Calculated properties

- Ge$_{2}$STe [Pm], biaxially strained by +2% in the (001) plane: MACE-MPA-0 (machine-learned potential) mean atomic volume 26 A^3/atom
- CdZnF4 [Cmmm], -3% uniaxial strain along [100]: AM05 mean atomic volume 13 A^3/atom
- Cs$_{2}$RbF$_{3}$ [I4/mmm]: SevenNet-l3i5 (machine-learned potential) mean atomic volume 27 A^3/atom
- Zr$_{9}$V$_{4}$Ni [P6$_{3}$/mmc]: DFT-PBE mean atomic volume 20 A^3/atom
- CuPt-ordered In$_{2}$SbAs [R3m]: DFT-PBE mean atomic volume 34 A^3/atom
- Hf$_{3}$TiO$_{8}$ [I$\bar{4}$2m]: DFT-PBE mean atomic volume 11 A^3/atom
- Fe$_{4}$Pd [I4/mmm]: EAM (force field) mean atomic volume 12 A^3/atom
- Mn$_{2}$FePtZn$_{4}$ [Pmmm], uniaxial strain ∥ [100]: +1%: PET-OMat-S (machine-learned potential) mean atomic volume 14 A^3/atom
- Au$_{3}$Ag$_{5}$ [Pm]: SevenNet-l3i5 (machine-learned potential) mean atomic volume 18 A^3/atom
- copper(II) sulfide [P4$_{2}$/mmc], uniaxial strain ∥ [110]: -0.5%: MACE-MPA-0 (machine-learned potential) mean atomic volume 18 A^3/atom [lab value: unstrained CuS (P63/mmc): volume 16.82 Å³/atom (55 K, diffraction)]
- cubic potassium hexachlorotellurate: revPBE+SOC mean atomic volume 35 A^3/atom [lab value: volume 28.96 Å³/atom (diffraction)]
- copper dialuminide [P$\bar{3}$m1]: DFT (LDA) mean atomic volume 14 A^3/atom [lab value: CuAl2 (I4/mcm): volume 14.96 Å³/atom (diffraction)]
- BeBrCl [Pbam], uniaxial strain ∥ [001]: -3%: r2SCAN+rVV10 mean atomic volume 24 A^3/atom
- AgAlSi$_{2}$N$_{4}$ [I$\bar{4}$]: PET-OMAD-S+D3(BJ) (machine-learned potential) mean atomic volume 10 A^3/atom
- cesium hexachlorostannate [Fm$\bar{3}$m]: DFT (LDA) mean atomic volume 28 A^3/atom [lab value: volume 30.97 Å³/atom (diffraction)]
- ZrCo$_{6}$Ge$_{3}$Si$_{3}$ [P$\bar{6}$m2], at 6 GPa: DFT-r2SCAN mean atomic volume 12 A^3/atom